Computed values

When ordered Mg0.5Zn0.5O [C2] (+0.75% uniaxial strain along [010]) is calculated with rigid-ion Morse (force field), the atomic volume is 11.9 Å^3/atom.
When LiCrAsBr [P3m1] is calculated with PBEsol+U, the calculated band gap E_g is 0.00 eV.
We ran DFT (PBE) on Nb3WO8 [P2/m] (-1% uniaxial strain along [010]) (remark: doubtful) and found that its elastic strain energy is 0.733 meV atom⁻¹.
When AgBiO2 [R-3m] is calculated with optB88-vdW, the calculated band gap E_g is 0.91 eV.
We ran PET-OMAD-S (machine-learned potential) on Sn4GeSi7 [Pm] (-3% biaxial strain in the (001) plane) and found that its elastic strain energy is 19.50 meV atom⁻¹ and its average in-plane normal stress (+ tensile, − compressive) is -4.411 GPa.
We ran DFT (PBE) on zinc blende cadmium selenide [F-43m] and found that its atomic volume is 29.6 Å^3/atom. In experiments on CdSe (P63mc), the volume is 28.05 Å³/atom (diffraction).
When SbTe [P63/mmc] (started as wurtzite) is calculated with LDA (VWN) (remark: doubtful: it includes the strain energy of another functional's geometry), the ΔE (vs. P-3m1 phase) is 344.2 meV atom⁻¹.
We ran DFT-LDA on KAgCl2 [P-3m1] and found that its E_form is -1.37 eV atom⁻¹.
We ran DFT (PBEsol) on TaNbC2 [R-3m] and found that its atomic volume is 11.0 Å^3/atom.
We ran r2SCAN meta-GGA on V4P [Pm-3m] (remark: doubtful) and found that its electronic density of states near the Fermi level (within about 0.2 eV) is 1.496 states/eV per atom.
We ran MACE-MPA-0 (machine-learned potential) on In2CO [P4/mmm] (+2% biaxial strain in the (001) plane, other dimensions held) and found that its elastic strain energy is 8.435 meV atom⁻¹ and its average in-plane normal stress (+ tensile, − compressive) is 4.718 GPa.
We ran PET-OMAD-S (machine-learned potential) on TaOsAgZn [P4mm] (at 8 GPa) and found that its atomic volume is 14.8 Å^3/atom.